Calculated properties

Crystal  Symmetry  Functional  Mean atomic volume [A^3/atom]  experimental value
TaMoRh6  P-6m2, no. 187  r2SCAN  14.2  -
BaSr4Mg5  P4/mmm, no. 123  r2SCAN  37.9  -
La2ZrIr4Ge3  P-4m2, no. 115  r2SCAN  19.4  -
Y3RhB7  Cmcm, no. 63  r2SCAN  11.8  -
NpSi3  Pm-3m, no. 221  r2SCAN  16.2  -
CuF2  Pbca, no. 61  r2SCAN+U  10.8  CuF2 (P21/c): volume = 11.57 Å³/atom (diffraction)
Sr2InAl7  P-4m2, no. 115  r2SCAN  23.0  -
ZrCuAl5  P4/mmm, no. 123  r2SCAN  16.6  -
PuI2Br  Immm, no. 71  r2SCAN+rVV10  41.4  -
La3Cu4Ga7  C2/m, no. 12  r2SCAN  18.9  -
HfGe2  Fddd, no. 70  r2SCAN  17.6  HfGe2 (Cmcm): volume = 18.03 Å³/atom (diffraction)
Co4Ga3Ge  R3  r2SCAN  12.2  -
MgCuIn2  Cmcm, no. 63  r2SCAN  20.1  -
GaTaVO6  P42nm  r2SCAN+U  10.5  -
PbAlIO6  P312, no. 149  r2SCAN  13.5  -
K2AgSnF8  P-1, no. 2  r2SCAN  17.4  -